Calculated properties

Zr4ZnCdO (space group P-1, No. 2)
functional: DFT (r2SCAN)
lattice constant a: 5.987 Å
lattice parameter b: 6.730 Å
cell length c: 6.993 Å
mass per unit volume: 7.166 g/cm^3
mean nearest-neighbour (NN) spacing: 2.378 Å

PtRuGeSi (space group Pm, No. 6)
functional: SevenNet-0 (machine-learned potential)
remark: doubtful: it relaxed to a cell whose proportions differ from the given one's by over 8%
lowest zone-center optical phonon frequency (negative if imaginary): 53.04 cm-1

LiAgBa2Te2F2 (space group P-4m2, No. 115)
functional: hybrid DFT (HSE06)
formation energy from the elements: -2.34 eV/atom

GdNiSn4Ge2 (space group R-3m, No. 166)
functional: MACE-MPA-0 (machine-learned potential)
remark: without LO-TO splitting
highest optical phonon frequency at Γ: 180 cm-1

SrGeH6 (space group R-3m, No. 166)
functional: hybrid DFT (HSE06)
calculated minimum direct energy gap: 2.815 eV
G_Hill: 23.17 GPa
Hill-averaged Young's modulus: 58.24 GPa
C11: 70.38 GPa
C12: 20.20 GPa
C13: 12.47 GPa

CrRu2 (space group C2/m, No. 12), (001) in-plane biaxial strain of +2.4%
functional: DFT (r2SCAN)
mean density of states in a window of roughly ±0.2 eV centred on EF: 1.010 states/eV per atom
mean biaxial stress (tension positive): 11.58 GPa

SnTi3C2Se2 (space group P3m1)
functional: LAK
mean density of states in a window of roughly ±0.2 eV centred on EF: 0.372 states/eV per atom

tetragonal SiS2 (space group I-42d, No. 122), applied [110]–[001] shear of +3.6%
functional: hybrid DFT (HSE06)
calculated minimum direct energy gap: 4.383 eV
total energy per atom referenced to zero strain: 2.970 meV atom⁻¹
tangential stress: 1.171 GPa

Ta7Co (space group Pm-3, No. 200)
functional: RPA@r2SCAN
formation energy from the elements: 0.02 eV/atom

Cu2HgSiSeS2Te (space group Cm), +2% uniaxial strain along [001]
functional: revM11
calculated minimum direct energy gap: 5.734 eV

HgMg3S4 (space group R3m, No. 160)
functional: DFT (r2SCAN)
bulk modulus B: 60 GPa

Cr3Sn (space group Pm-3n, No. 223)
functional: SOGGA
calculated electronic band gap: 0.00 eV

In3Ga2P2As3 (space group Imm2, No. 44), (010) in-plane biaxial strain of -3.6%
functional: DFT-PBEsol
total energy per atom referenced to zero strain: 27.21 meV atom⁻¹
mean biaxial stress (tension positive): -4.895 GPa

TiMo15 (space group Pm-3m, No. 221)
functional: DFT-PBEsol
G_Hill: 125.8 GPa
Hill-averaged Young's modulus: 326.9 GPa
C11: 490.2 GPa
C12: 162.9 GPa
C44: 105.4 GPa
Voigt-Reuss-Hill Poisson ratio ν_VRH: 0.300

MgTe (space group F-43m), at 3 GPa
functional: hybrid DFT (HSE06)
lattice constant a: 6.310 Å
mass per unit volume: 4.016 g/cm^3
mean nearest-neighbour (NN) spacing: 2.732 Å
min. Te–1NN distance: 2.732 Å
d_max from Te to its first coordination shell: 2.732 Å
(V − V0)/V0: -6.729 %
measured: MgTe (wurtzite, P63mc) at ambient pressure: density 3.85 g/cm³; MgTe (zincblende, F-43m) at ambient pressure: a = 6.42 Å

TiTa7 (space group P4/mmm, No. 123), under uniaxial strain of +1% in the [001] direction
functional: DFT-PBEsol
volume: 17.6 Å3/atom

Pb3GeO8 (space group P2, No. 3), (001) in-plane biaxial strain of -4.5%
functional: DFT (r2SCAN)
mean biaxial stress (tension positive): -12.28 GPa

Sr8Ir4CoCu3 (space group R3m, No. 160)
functional: SevenNet-0 (machine-learned potential)
C11: 62.68 GPa
C12: 42.58 GPa
C13: 0.99 GPa
C33: 3.46 GPa
C44: -0.03 GPa

In2AgAu3Sn3 (space group P3m1, No. 156), applied [11-20]–[0001] shear of +4.5%
functional: SevenNet-0 (machine-learned potential)
total energy per atom referenced to zero strain: 0.771 meV atom⁻¹
tangential stress: 0.239 GPa

rock salt ZnTe
functional: MACE-MPA-0 (machine-learned potential)
bulk modulus B: 47 GPa
measured: ZnTe (cubic ZnS type, F-43m): bulk modulus 51 GPa (mean cation polyhedral modulus, equals crystal's by symmetry)

Na2CoF2Cl2 (space group C2/m), spins up-up-down-down
functional: hybrid DFT (HSE06)
total magnetic moment per atom: 0.00 μ_B/atom

tetradymite-type Bi2Te2Se, under uniaxial strain of +3% in the [11-20] direction
functional: HSE06+D3
volume: 32.9 Å3/atom

Al8N2P4SbAs (space group Amm2, No. 38)
functional: hybrid DFT (HSE06)
calculated electronic band gap: 0.00 eV

FeCo5Al4 (space group P4/mmm, No. 123), at p = 10 GPa
functional: PBEsol+DMFT
largest paramagnetic-state d-shell local moment at long times: 2.447 μ_B
max. instantaneous d moment: 2.694 μ_B

Bi2O2Te (space group I4/mmm, No. 139)
functional: SevenNet-0 (machine-learned potential)
formation energy from the elements: -0.95 eV/atom

Mn3Sn2 (space group Pnma, No. 62), (001) in-plane biaxial strain of -0.75%
functional: HSE12
remark: doubtful
total energy per atom referenced to zero strain: 1.072 meV atom⁻¹
mean biaxial stress (tension positive): -0.994 GPa

C8H12N4 (space group P-1)
functional: PET-MAD-S 1.6+D3(BJ) (machine-learned potential)
volume: 9.5 Å3/atom
measured: volume 9.86 Å³/atom (183 K, diffraction)

TaSe5 (space group Cmcm, No. 63), (100) in-plane biaxial strain of -1%
functional: HSE06+D3(BJ)
calculated electronic band gap: 0.00 eV

C2H8ClNOSn (space group P-1, No. 2)
functional: B3PW91
calculated electronic band gap: 5.19 eV

chalcopyrite CdGeAs2 (space group I-42d), at 0.5 GPa
functional: GW (G₀W₀@HSE06)
calculated electronic band gap: 0.68 eV
measured: CdGeAs2 (I-42d) at ambient pressure: band gap 0.57 eV

Mn2FeCo (space group Imm2)
functional: DFT (LDA)
calculated electronic band gap: 0.00 eV

MgTaCu4 (space group F-43m, No. 216), (001) in-plane biaxial strain of +0.75%
functional: DFT (r2SCAN)
mass per unit volume: 9.301 g/cm^3
mean nearest-neighbour (NN) spacing: 2.567 Å
min. Ta–1NN distance: 2.840 Å
d_max from Ta to its first coordination shell: 2.987 Å
lattice strain Δd/d0 of the (001) planes: -0.759 %